Cu3Au-type Mn₃Pt, +1.2% uniaxial strain along [110] | HSE06 | calculated energy band gap: 0.00 eV [experimental value: unstrained Mn3Pt (cubic L1_2, Pm-3m): band gap = 0 eV (metallic, no gap)]
potassium hydrosulfide [P2₁/m] | r2SCAN+D3(BJ) | min. optical phonon freq. at Γ (imag. as negative): 54.95 cm^-1 | ε_∞ (isotropic average): 2.755 | n_∞ (orientational average): 1.660
K2NiF4-type Ca2SiO4 [I4/mmm], +2% biaxial strain in the (100) plane, other dimensions held | rigid-ion Morse (force field) | min. optical phonon freq. at Γ (imag. as negative): 172.1 cm^-1
Ag2ZnSiS2Te2 [Fmm2] | r²SCAN | atomic volume: 25.2 Å³ per atom
NaLa₂TlTe₄ [P2/m] | vdW-DF3-opt2 | ΔE_f: -1.28 eV per atom
CaPd₇ [Fm-3m] | r²SCAN | a-axis length: 7.963 angstrom | ρ: 10.33 g cm⁻³ | mean nearest-neighbour distance: 2.815 angstrom
vanadium diboride [R-3m], +1.6% uniaxial strain along [0001], other dimensions held | HSE06 | calculated energy band gap: 0.00 eV [experimental value: unstrained VB2 (phase not stated): band gap = 0 eV (metallic, no gap)]
HfSiC2 [P63mc] | PBEsol (remark: doubtful) | low-frequency dielectric constant: 18.8